Formula & Symmetry & Case & Method & Remark & Result & experiment \\
\hline
shandite-type Pb$_{2}$Ni$_{3}$Se$_{2}$ & R$\bar{3}$m, no. 166 & - & DFT-PBEsol & - & lattice constant a 5.573 Å; lattice constant c 14.23 Å & a = 5.617, c = 14.286 Å (diffraction) \\
beta-gallium(II) selenide & - & point defect Si$_\text{Ga}$, 1 of 16 replaced & PBE+D3(BJ) & - & lattice constant a 3.778 Å; lattice constant c 15.87 Å; mean distance from the doped site to its 4 nearest neighbours 2.392 Å; change in volume per atom -0.671 % & - \\
AlGaP$_{2}$ & R3m, no. 160 & point defect Te$_\text{P}$ (next to 1 Al and 3 Ga), 1 of 14 replaced & DFT-PBEsol & - & substitution energy 1.35 eV & - \\
KO$_{3}$Cl phase II & - & point defect Ba$_\text{K}$, 1 of 7 replaced & revPBE & doubtful & net spin moment of the cell 1 μB & - \\
Al$_{2}$InN$_{2}$P & P3m1, no. 156 & - & DFT (LDA) & - & density of states within about 0.4 eV of the Fermi level 0.072 states/eV per atom & - \\
ZrTaNb2N4 & P3m1 & Sb substituting for Nb (site 1 of 2), under -2.4% of biaxial strain in the (0001) plane, 1 in 8 & DFT (LDA) & - & density of states within about 0.4 eV of the Fermi level 0.242 states/eV per atom & - \\
Cd8S5Se3 & Pm & - & DFT (LDA) & - & lattice constant a 6.768 Å; lattice constant b 4.147 Å; lattice constant c 14.38 Å & - \\
MnCoPdNi & Pmm2 & - & DFT-PBEsol & - & lowest optical phonon at the zone centre (negative if imaginary) 133.7 cm⁻¹ & - \\
AlNiCoRu & F$\bar{4}$3m, no. 216 & - & DFT-PBEsol & - & lattice constant a 5.745 Å & - \\
GaAl$_{2}$In$_{3}$P$_{3}$As$_{3}$ & Cm, no. 8 & (010) surface, 12.3 Å thin film & DFT-r2SCAN & - & electron affinity 4.03 eV & - \\
Zn$_{2}$CuIrSc$_{4}$ & R$\bar{3}$m, no. 166 & point defect Ca$_\text{Sc}$ (next to 1 Cu, 3 Ir and 4 Zn), 1 of 16 replaced & optB88-vdW & doubtful: the average over energy may be far from the value at the Fermi level itself, and can even change the other way & density of states within about 0.4 eV of the Fermi level 0.665 states/eV per atom & - \\
NbTa$_{2}$N$_{3}$ & P$\bar{6}$2m, no. 189 & (10$\bar{1}$0) surface, 13.5 Å thin film & DFT-PBEsol & - & mean distance to the nearest neighbour 2.047 Å; distance between the film's outermost nuclei 12.54 Å; shortest distance between two atoms 1.962 Å & - \\
SnMgO$_{2}$ & Pm, no. 6 & point defect Al$_\text{Mg}$ (site 2 of 3), 1 of 6 replaced & PBE+D3(BJ) & - & substitution energy 0.74 eV & - \\
Sn$_{4}$Pb$_{2}$Se$_{3}$Te$_{3}$ & P2/m, no. 10 & (110) surface, 11.3 Å thin film & DFT-PBE & - & ionization potential 4.53 eV & - \\
MoSTe & P$\bar{3}$m1, no. 164 & two-dimensional crystal, layer number N = 1 & PET-MAD-S 1.6+D3(BJ) (machine-learned potential) & - & cleavage energy 0.43 J/m² & - \\
NaBi4O6I & P6/mmm & - & DFT-r2SCAN & - & calculated band gap 2.46 eV & - \\
W$_{2}$S$_{3}$Te & P3m1, no. 156 & neutral point defect Te$_\text{i}$, 24-atom simulation cell & PBE+D3(BJ) & - & largest shift of a host atom 1.107 Å & - \\
CuO & P42/mmc & (101) surface, 12.6 Å film & DFT-r2SCAN & doubtful: it includes the strain energy of another functional's geometry & surface energy 0.81 J/m² & - \\
ZnCdSn2O6 & R3 & - & PBE+D3(BJ) & - & formation energy -1.52 eV per atom & - \\
Zn$_{3}$CdS$_{4}$ & - & thin (11$\bar{2}$0)-oriented layer, ~8 Å thick, indexed on the ordered crystal's axes, outermost S replaced by Te & PBE+D3 & - & electron affinity 3.60 eV & - \\
K2BiSbF12 & Cmmm & - & DFT-PBEsol & doubtful & lattice constant c 9.842 Å & - \\
chalcopyrite silver aluminium selenide & - & - & DFT-PBEsol & - & lattice constant a 5.908 Å; lattice constant c 11.04 Å; density 5.049 g/cm³; mean distance to the nearest neighbour 2.455 Å; shortest distance between two atoms 2.404 Å & a = 5.956, c = 10.75 Å (chalcopyrite), density = 5.07 g/cm³ (chalcopyrite, X-ray) \\
MoWSSe$_{3}$ & Pmn2$_{1}$, no. 31 & two-dimensional crystal, thickness of 4 layers & PBE+D3(BJ) & - & cleavage energy 0.60 J/m² & - \\
BiSbTe$_{3}$ & R3m, no. 160 & two-dimensional crystal, layer number N = 1 & MACE-MPA-0+D3(BJ) (machine-learned potential) & - & cleavage energy 0.51 J/m² & - \\